DFT results

At the HSE level, PbZnSSe (#156) (remark: doubtful: the gap is so narrow that the bands may be crossed or inverted) shows a theoretical band gap of 0.12 eV.

According to vdW-DF, a Mg_Lu center in lanthanum yttrium lutetium oxide LaY₂LuO₆ (#156) (1 out of 4) (remark: doubtful: it includes the strain energy of another functional's geometry) has a substitution energy of 4.44 eV.

At the AM05 level, a S_As center (site 2 of 5) in In₅GaPAs₅ (#156) (1 out of 15) (remark: doubtful: it includes the strain energy of another functional's geometry) shows a substitution energy of -0.17 eV.

At the r²SCAN level, a thin film exposing the (010) face of FeCoNi intermetallic (~9 Å thick, indexed on the ordered crystal's axes, outermost Fe replaced by Mn) shows a density of states within about 0.2 eV of the Fermi level of 0.854 states/eV per atom, a spin polarisation near the Fermi level of -69.90 % and a largest spin moment on one atom of 3.736 μB.

According to GGA-PBE, Mg₃Ru₂ intermetallic (#213) has a volume of 16.8 Å³/atom. Experiment gives it a volume of 16.68 Å³/atom (293 K, diffraction).

At the GGA-PBE level, a neutral V_Sc center in scandium gallium aluminum oxide ScGa₂AlO₆ (#146) (supercell of 40 atoms) shows a net spin moment of the cell of 3 μB and a largest spin moment on one atom of 0.430 μB.

According to GGA-PBE, the (0001) hcp lutetium surface (10.9 Å thick) has a work function of 3.35 eV. Experiment gives Lu (hcp, P63/mmc) a work function of 3.3 eV.

According to LDA, a neutral Nᵢ center in 2H-aluminum nitride (supercell of 36 atoms) has a net spin moment of the cell of 1 μB and a largest spin moment on one atom of 0.467 μB.

At the GGA-PBE level, the (001) rocksalt rubidium chloride surface (#225) (10.0 Å thick) shows an electron affinity of 1.31 eV. Experimentally, RbCl (Fm-3m) has an electron affinity of 0.5 eV (film, photoelectric yield with synchrotron radiation).

At the PBEsol+SOC level, GeSn₃Si₂N₈ (#6) (remark: doubtful: it includes the strain energy of another functional's geometry) shows a formation energy of -0.26 eV/atom.

At the GGA-PBE level, Al₄P₂AsSb (#8) shows a theoretical smallest direct gap of 0.954 eV.

At the PBE+rVV10L level, the (001) rocksalt lutetium mononitride surface (11.8 Å thick) shows an ionization energy of 3.42 eV.

At the GGA-PBEsol level, a 2D sheet of hafnium tin selenide HfSn₂Se₆ (#12) (1 layer thick) shows an ionization energy of 5.98 eV.

According to r²SCAN, an O_N center (next to 6 Zr) in hafnium zirconium nitride HfZr₃N₄ (#221) (1 out of 16) (remark: doubtful: it includes the strain energy of another functional's geometry) has a substitution energy of -1.45 eV.

According to SevenNet-0 (machine-learned potential), ScTi3N4 (Pm-3m) has an energy of mixing from TiN and ScN in the Fm-3m structure of 14.82 meV/atom.

According to GGA-PBE, the (112̄0) face of scandium gallium oxide ScGaO₃ (#148) (10.4 Å thick) has an electron affinity of 3.50 eV.

According to GGA-PBEsol, the (0001) face of hafnium zirconium selenide HfZr₄Se₁₀ (#166) (15.0 Å thick) has a work function of 4.87 eV.

According to r²SCAN+rVV10, a neutral V_Mn center in Cu3Au-type MnPt₃ (supercell of 32 atoms) has a density of states within about 0.4 eV of the Fermi level of 0.770 states/eV per atom, a spin polarisation near the Fermi level of 10.84 %, a net spin moment of the cell of 31.85 μB and a largest spin moment on one atom of 4.127 μB.

At the PBE+D3(BJ) level, a Sb_Hf center in hafnium tin sulfide HfSnS₄ (#164) (11.1% Sb-doped) shows a lattice constant a of 3.649 Å, a lattice constant c of 11.56 Å, a mean distance from the doped site to its 6 nearest neighbours of 2.604 Å and a change in volume per atom of 0.420 %.

At the GGA-PBEsol level, Si substituting for As (next to 1 Ga and 3 In) in InGaPAs (P3m1) (1 in 8) (remark: doubtful: the moment doesn't fit the electron count, so bands are partly filled on this k-mesh) shows a net spin moment of the cell of 0.557 μB and a largest spin moment on one atom of 0.072 μB.

According to r²SCAN+rVV10, a sheet of PbO (P4/nmm) (1 layer) has a cleavage energy of 0.36 J/m2.

According to GGA-PBEsol, a Sb_Sn center in lonsdaleite-type tin (1 out of 36) has a substitution energy of 0.48 eV.

According to GGA-PBEsol, rammelsbergite (NiAs2) (Pnnm) has a density of states within about 0.4 eV of the Fermi level of 0.369 states/eV per atom.

According to GGA-PBEsol, SnSi₃Ge₂N₈ (#6) has a mean electron effective mass of 0.37 m_e.

At the GGA-PBEsol level, SnSi5C6 (P3m1) shows a theoretical widest gap near the Fermi level of 0.769 eV and a theoretical gap between filled and empty levels of 0.769 eV.

At the GGA-PBEsol level, a neutral V_S center (3-fold site) in Ge₃C₂S₂ (#143) (supercell of 28 atoms) (remark: doubtful: the cells may differ in a second way, such as a distortion that only some of them made, so their differences needn't come from the stated change) shows a largest shift of a host atom of 0.897 Å.

At the PET-OMAD-S (machine-learned potential) level, Cd₂HgZn₂SeS₄ (#8) shows a shear modulus (Hill average) of 21.47 GPa, a Young's modulus (Hill average) of 57.84 GPa, a highest zone-centre vibration of the computed cell of 311.6 cm⁻¹ and an energy of mixing from Cd2HgZn2S5 and Cd2HgZn2Se5 in the Cm structure of 5.263 meV/atom.

According to GGA-PBE, a neutral Co-on-As antisite in CoAs (Pnma) (32-atom cell) has a mean outward shift of the defect site's first shell of neighbours of 0.058 Å and a largest shift of a host atom of 0.140 Å.

According to PBE+D3(BJ), WMoSTe₃ (#8) has a volume of 22.6 Å³/atom.

According to MACE-MPA-0+D3(BJ) (machine-learned potential), Mg₆SiGe₂ (#71) has a volume of 20.6 Å³/atom.

At the GGA-PBEsol level, the (110) surface of TiPd2Zn (P4/mmm) (9.1 Å film) shows a work function of 4.43 eV.

According to GGA-PBEsol, a neutral N interstitial in Ga5ScN6 (R3) (24-atom cell, from the pure elements) has a formation energy of 3.21 eV.